DFT results

compound & space group & functional & remark & E_f [eV atom⁻¹] & experiment \\
\hline
Cu2ZnTiS4 & I-42m & optB88-vdW & doubtful: it includes the strain energy of another functional's geometry & -0.91 & - \\
trigonal Hf2O6Zr & P-3m1 & DFT (PBE) & - & -3.45 & - \\
monoclinic NbSb2Ta & C2 & PET-OMat-S+D3(BJ) (machine-learned potential) & - & -0.08 & - \\
trigonal AlAs6Ga5 & P31m & PET-OMat-S (machine-learned potential) & - & -0.35 & - \\
rhombohedral CdS3Se2Zn4 & R3m & DFT-LDA & - & -0.70 & - \\
B2 CaCd & - & DFT (PBEsol) & - & -0.36 & - \\
orthorhombic AlO4Ta & Cmc21 & MACE-MPA-0 (machine-learned potential) & - & -2.88 & - \\
rhombohedral MgSe2Zn & R-3m & vdW-DF-cx & - & -0.90 & - \\
orthorhombic CO4Ti & Cmmm & MACE-MPA-0 (machine-learned potential) & - & -1.11 & - \\
rhombohedral CrCuO2 & R-3m & WC & not the ground state & -1.51 & formation enthalpy -670.8 kJ/mol, or -1.738 eV/atom (delafossite 3R, powder, 298 K, third-law analysis of literature emf data with measured heat capacity) \\
tetragonal Cu2Ni2Ru & I4/mmm & PET-OMat-S (machine-learned potential) & - & 0.18 & - \\
Sr2HfSnO6 & P4/mbm & TPSS & doubtful: it includes the strain energy of another functional's geometry & -2.89 & - \\
rhombohedral AlBiFe2O6 & R3 & DFT (PBE) & - & -1.57 & - \\
trigonal HfSSe & P3m1 & revTPSS & doubtful: it includes the strain energy of another functional's geometry & -1.49 & - \\
cubic KLiO8Ti4 & F-43m & DFT (PBE) & - & -2.69 & - \\
Ca2TiPbO6 & P4/mmm & DFT (PBEsol) & - & -2.33 & - \\
cubic AlCuIr & F-43m & MS2 & - & 0.07 & - \\
B1 AlN & - & DFT (PBE) & - & -1.25 & AlN (P63mc): formation enthalpy -318 kJ/mol (298.15 K) \\
WSSe & P3m1 & DFT (PBEsol) & doubtful: it includes the strain energy of another functional's geometry & -0.75 & - \\
monoclinic Ge2Si2Ti3Zr & Pm & DFT-LDA & doubtful: it includes the strain energy of another functional's geometry & -0.77 & - \\
monoclinic Co2Fe4NiPt & C2/m & LAK & doubtful: it includes the strain energy of another functional's geometry & -0.10 & - \\
CdZn3SSe3 & R3m & PET-OMAD-S (machine-learned potential) & - & -0.66 & - \\
rhombohedral O2SrTi & R3m & DFT (PBEsol) & doubtful & -2.33 & - \\
monoclinic GeSn & P2/c & LDA+SOC & doubtful: it includes the strain energy of another functional's geometry & 0.10 & - \\
tetragonal HfIn6Zr & I4mm & DFT (PBE) & doubtful: it includes the strain energy of another functional's geometry & -0.15 & - \\
orthorhombic Si4Ta2TiZr & Pmm2 & DFT (PBE) & - & -0.37 & - \\
MnNi3Ge2O8 & Pmc21 & PBE+U & - & -1.77 & - \\
orthorhombic SSe2Te2Zn5 & Imm2 & r2SCAN meta-GGA & - & -0.72 & - \\
rhombohedral AsCuSe2 & R3m & DFT (PBEsol) & - & 0.01 & AsCuSe2 (phase not stated): formation enthalpy -73.8 kJ/mol (298 K, EMF) \\
tetragonal Al2CoRu & P4/mmm & DFT (PBE) & - & -0.62 & - \\
trigonal IrMo3Pt2Si3 & P3m1 & PET-OMat-S (machine-learned potential) & - & -0.15 & - \\
In4BP4As & Imm2 & SCAN & - & -0.09 & - \\